DFT results

With HSEsol, we obtain for MgZr2Pt9 [P4/mmm] (+1% biaxial strain in the (110) plane) a calculated bandgap energy of 0.00 eV. With r2SCAN, we obtain for the Ag-Al-In compound Ag9Al5In [No. 146] a calculated bandgap energy of 0.00 eV. With HSE06, we obtain for CuV3O8 [C2/m] (-1% biaxial strain in the (010) plane) (remark: doubtful) a calculated bandgap energy of 2.32 eV. With PBEsol, we obtain for SrCa3SiGe [Pmc21] a calculated bandgap energy of 0.32 eV. With AM05, we obtain for Si2CGe [No. 26] (-1.5% (100) biaxial strain, out-of-plane dimension fixed) a calculated bandgap energy of 0.00 eV. With HSE06, we obtain for Sr2SnO4 (distrontium stannate) [No. 138] (ε_[001] = +0.5%, uniaxial) a calculated bandgap energy of 4.59 eV. Experimentally, unstrained Sr2SnO4 (Cmce) has an optical gap of 4.6 eV (roughly, at an unstated temperature, by optical absorption). Calculations on the Nb-Cd compound NbCd3 [No. 221] with PBEsol+DMFT yield a calculated bandgap energy of 0.00 eV. With optB88-vdW, we obtain for the Ir-Mn compound IrMn7 [No. 225] a calculated bandgap energy of 0.00 eV. With r2SCAN, we obtain for the Ti-W-Mn compound Ti5WMn4 [No. 123] a calculated bandgap energy of 0.00 eV. With HSE06, we obtain for GeS3 [No. 11] a calculated bandgap energy of 0.45 eV. Experiment gives GeS3 (amorphous) an optical gap of 2.73 eV. With MS1, we obtain for AlGa2B2As5 [No. 1] a calculated bandgap energy of 0.87 eV. With BEEF-vdW, we obtain for ordered HgSe0.6Te0.4 [No. 44] a calculated bandgap energy of 0.00 eV.